First-principles data

Rb₇Na₃Er₄(IO₃)F₂₁ (R3m) was studied in DFT-HSE06 (remark: 4f levels left out), where its calculated band gap equals 6.56 eV.
LaFe₆Pd₂TlSb₂₄ (R3̄) (temperature: 300) was studied in DFT-r2SCAN, where its r2SCAN Boltzmann-transport lattice thermal conductivity κ_l along the best-conducting direction at room temperature equals 2.33 W/m-K, its isotopically pure average lattice thermal conductivity at room temperature (r2SCAN, BTE) equals 2.33 W/m-K, its Γ_4ph/Γ_total of heat-carrying phonons at room temperature (r2SCAN, BTE) equals 10.7 %, its r2SCAN BTE mean free path Λ_50 at 50% thermal conductivity accumulation at room temperature equals 39.6 nm, its lattice thermal conductivity along the a axis at room temperature from the Boltzmann transport equation with r2SCAN equals 2.31 W/m-K and its κ_L along b at room temperature (r2SCAN, phonon BTE) equals 2.31 W/m-K.
Ba₄ZrAs₄ (P2₁/c) was studied in DFT-r2SCAN, where its bulk modulus B equals 34 GPa.
Within DFT-PBEsol, Ir₂GaGe (Pmn2₁) is found to have a V/N of 15.4 Å3/atom.
Na₂BiAsS₄ (P1) was studied in DD-r2SCANH with spin-orbit coupling, where its E_g^dir − E_g (DD-r2SCANH) equals 0.04 eV.
LuVNi₂SnSi (P4̄m2) (temperature: 300) was studied in Boltzmann equation in PET-MAD, on a structure that the potential relaxed and DFT didn't, where its MLIP-BTE ⟨κ_lat⟩ at room temperature equals 9.99 W/m-K, its largest eigenvalue of the κ_l tensor at room temperature (MLIP + BTE) equals 10.56 W/m-K, its smallest principal value of the MLIP-based BTE lattice thermal conductivity tensor at room temperature equals 8.84 W/m-K, its max/min LTC anisotropy at room temperature (MLIP-BTE) equals 1.19, its Tr(κ_L)/3 of the isotope-pure crystal at room temperature from the phonon Boltzmann equation with an ML interatomic potential equals 10.13 W/m-K and its mean frequency-normalised phonon linewidth at room temperature from MLIP-based Boltzmann transport equals 0.94 %.
Within r2SCAN, intrinsic part, bands filled at 300 K, Sc2BiTe (P-6m2) is found to have a spin Hall conductivity (r2SCAN) of -114 ħ/e S/cm and a collinear spin Hall conductivity from r2SCAN with spins parallel to the spin current of 72 ħ/e S/cm.
Within G0W0 from r2SCAN, CdIn₄Sn (Cmmm) (start: r²SCAN) is found to have a τ_e at 2 eV (G₀W₀) of 10.6 fs, a G0W0 electron inelastic mean free path at 2 eV of 14.0 nm, a hot-hole lifetime at 2 eV (G0W0) of 10.2 fs, a G0W0 hole inelastic mean free path at 2 eV of 12.0 nm and a G0W0 electron inelastic mean free path at 5 eV of 2.9 nm.
Within GW (G0W0 from r2SCAN), SiP (P63/mmc) (start: r²SCAN) is found to have a calculated band gap of 1.16 eV. In the lab, SiP (Cmc21) shows a band gap of 1.71 eV.
Within r2SCAN with independent particles and HSE06's gap, at 589 nm, La₅GaTi₄O₁₇ (Pnnm) is found to have a Δn at 589 nm (for hν < direct E_g) of 0.037 and a real part of the refractive index at 589 nm (provided the direct gap exceeds the photon energy) of 2.22.
Co4PtGa5 (R-3m) was studied in DFT-r2SCAN, where its ΔE_f equals -0.26 eV/atom.
Within r2SCAN+rVV10, K₂Cu₃Se₃ (C2/m) is found to have a modulus of rigidity (G) of 13 GPa and a Young's modulus of 34 GPa.